First-principles data

Li$_4$Mg (C2/m, No. 12) by MEAM (force field) => volume 21.3 Å³/atom
dicesium sulfide (P6$_3$/mmc, No. 194) by DFT (LDA) => volume 34.1 Å³/atom [experiment: Cs2S (Pnma): volume = 39.93 Å³/atom (diffraction)]
orthorhombic strontium hafnium oxide (Pnma, No. 62) by SevenNet-l3i5 (machine-learned potential) => volume 13.9 Å³/atom
rock-salt caesium bromide by DFT-PBEsol => volume 46.5 Å³/atom
Nb$_3$Ta$_3$PtAl (R3, No. 146), (0001)-plane biaxial strain: +1.5% by DFT-PBEsol => volume 17.2 Å³/atom
Zr2CSe MAX phase (P63/mmc) by SevenNet-0 (machine-learned potential) => volume 16.7 Å³/atom
CaSrNb2O6 (P4/mmm) by MACE-MPA-0 (machine-learned potential) => volume 13.4 Å³/atom
rubidium graphite (P6/mmm, No. 191) by DFT-PBEsol => volume 13.3 Å³/atom
4H-Cu (P63/mmc) by PET-OMat-S (machine-learned potential) => volume 11.8 Å³/atom [experiment: Cu (Fm-3m): volume = 11.60 Å³/atom (diffraction)]
GaAlSb$_2$ (R3m, No. 160) by PBE+D3(BJ) => volume 29.1 Å³/atom
K$_2$BiAsSnS$_6$ (P3, No. 143), (0001)-plane biaxial strain: +3% by DFT (LDA) => volume 26.2 Å³/atom
NbCrSe2 (P-6m2), +1% biaxial strain in the (10-10) plane by DFT-PBEsol (remark: not the ground state) => volume 20.7 Å³/atom
zinc-blende cadmium(II) selenide by DFT-PBE => volume 29.7 Å³/atom [experiment: CdSe (P63mc): volume = 28.05 Å³/atom (diffraction)]
NbMoS$_4$ (R3m, No. 160), +1.6% [1$\bar{1}$00] uniaxial strain by DFT (LDA) => volume 17.4 Å³/atom
Hf$_3$Ti$_2$N$_5$ (I4/mmm, No. 139) by DFT-PBE => volume 11.1 Å³/atom
NaZnAs (P4/nmm, No. 129), (001)-plane biaxial strain: +2.25% by DFT (LDA) => volume 19.5 Å³/atom